Calculated properties

Task: estimate the r²SCAN result for a sheet of MgSn3O4 [C2/m] (1 layer).
Answer: electron band mass 0.75 m₀

Q: What does r2SCAN+D3(BJ) give for a sheet of LaH2I [P-3m1] (1 layer)?
A: The electron band mass is 1.38 m₀.

Task: estimate the HSE06 result for InAlGaAs2Sb [P1].
Answer: electron band mass 0.07 m₀

Q: What does PBEsol give for CdHgZn6TeSe7 [Cm]?
A: The electron band mass is 0.06 m₀.

Task: estimate the rev-vdW-DF2 result for 3R-moly disulfide [R3m].
Answer: electron band mass 0.64 m₀
In experiments on MoS2 (P63/mmc), the electron mass is 0.85 m_e (approximate, electron-doped surface layer, density of order 1e13 cm-2, ARPES).

Task: estimate the r²SCAN result for ZnAlNO [Pca21].
Answer: electron band mass 0.30 m₀

Task: estimate the MS-PBEl result for Al2GeTe [I-42d] (remark: doubtful).
Answer: electron band mass 0.33 m₀

Task: estimate the PBEsol result for Mg3ZnAg2F10 [Cm].
Answer: electron band mass 0.53 m₀

Q: What does LDA give for Ba4MgZnBi4 [I222]?
A: The electron band mass is 0.62 m₀.

Q: What does HLE17 give for SrRuFeO6 [P312] (remark: doubtful)?
A: The electron band mass is 5.67 m₀.

Q: What does PBEsol give for Ga2Al3SbP4 [Cm]?
A: The electron band mass is 0.34 m₀.

Q: What does GAM give for Ba6Mo3WO18 [R3]?
A: The electron band mass is 3.90 m₀.

Q: What does GAM give for ordered CdSe0.8Te0.2 [I-4]?
A: The electron band mass is 0.07 m₀.

Q: What does rev-vdW-DF2 give for ordered WSe1.75S0.25 [Cm] (remark: doubtful)?
A: The electron band mass is 0.48 m₀.

Task: estimate the LDA result for Ba2MgB2S6 [C2/m].
Answer: electron band mass 0.68 m₀

Task: estimate the LDA result for RbLiGeF6 [P312].
Answer: electron band mass 0.72 m₀

Task: estimate the PBEsol+D3(BJ) result for Ga5P2As2Sb [C2].
Answer: electron band mass 0.06 m₀

Task: estimate the HSE06 result for BaBrI [P-62m].
Answer: electron band mass 0.56 m₀

Task: estimate the HSE06 result for CaAl2Se4 [I422].
Answer: electron band mass 0.22 m₀

Task: estimate the PBEsol result for La2PbO5 [Pbam].
Answer: electron band mass 0.29 m₀

Task: estimate the rVV10 result for Th2S2SeH2 [R-3m].
Answer: electron band mass 0.82 m₀

Task: estimate the r2SCAN+D3(BJ) result for ZnTe [R-3m] (remark: doubtful).
Answer: electron band mass 0.17 m₀
In the lab, ZnTe (F-43m) shows an electron mass of 0.13 m_e.

Q: What does BLYP give for CaMg5Se6 [P31m]?
A: The electron band mass is 0.22 m₀.

Q: What does r²SCAN give for MgSiPAs [I212121]?
A: The electron band mass is 0.34 m₀.